First-principles data

rSCAN gives YAl3N4 [Pm-3m] a calculated smallest direct gap of 2.163 eV. PBE0@PBE gives tetragonal W2CaBaO8 [#82] (5 GPa) a calculated smallest direct gap of 6.849 eV. HSE06 hybrid DFT gives tetragonal ordered Mg0.5Hg0.5S [#115] (at the lattice parameters of CdHgS2) a calculated smallest direct gap of 1.846 eV. HSE06@PBE predicts that anti-Ruddlesden-Popper Sr4Sb2O has a calculated smallest direct gap of 1.818 eV. HSE06@PBE gives orthorhombic Al2Ga2P3As [#38] (-2.4% uniaxial strain parallel to [010]) a calculated smallest direct gap of 1.993 eV. rev-vdW-DF2 gives trigonal MoWSe2Te2 [#156] (-0.75% uniaxial strain parallel to [11-20]) a calculated smallest direct gap of 1.151 eV. PBE0@PBE gives rhombohedral NaRbO8I2 [#160] a calculated smallest direct gap of 5.211 eV. HSEsol predicts that beta-GaSe [#194] has a calculated smallest direct gap of 1.638 eV. In experiments on it, the smallest direct gap is 1.97 eV (powder, diffuse reflectance).